* trirutile-type NiTa2O6: PBE0 largest atomic spin magnetic moment 1.736 μB, optical transition energy (median) 10.50 eV; vs lab value: ordered moment = 1.93 μB (for Ni, at 2 K, by neutron diffraction, on a powder)
* SrCaIr3Rh [R-3m, no. 166], R-3m-ordered, unlike-pair fraction 75%: PBEsol D(E) averaged from about 0.4 eV below to about 0.4 eV above EF 0.992 states/eV per atom, relative energy vs. R3m ordering -1.270 meV atom⁻¹
* Ca2LaYCu2Se6 [Pm, no. 6]: r2SCAN me* 0.53 mₑ
* LaZn [Pm-3m]: PBEsol ρ 6.755 g/cc, average nearest-neighbor distance ⟨dNN⟩ 3.195 Å, unit-cell parameter a 3.689 Å, La-site bond length averaged over the 8 nearest neighbours 3.195 Å; vs lab value: a = 3.76 Å (diffraction)
* 1T-MoS2 [P-3m1], at 2 GPa: r²SCAN+rVV10 D(E) averaged from about 0.2 eV below to about 0.2 eV above EF 0.413 states/eV per atom, mean carrier speed at the Fermi energy 4.062 10⁵ m/s
* Cu2MnSiSSe3 [Cm, no. 8]: PBEsol total magnetic moment per atom 0.62 μ_B/atom
* SrLiSb [P63/mmc, no. 194]: HSE06 me* 0.35 mₑ
* C4H6I2N2Zn [Cmcm, no. 63], under 0.5 GPa pressure: r²SCAN+D3(BJ) (remark: without LO-TO splitting) top zone-centre optical mode 3152 cm⁻¹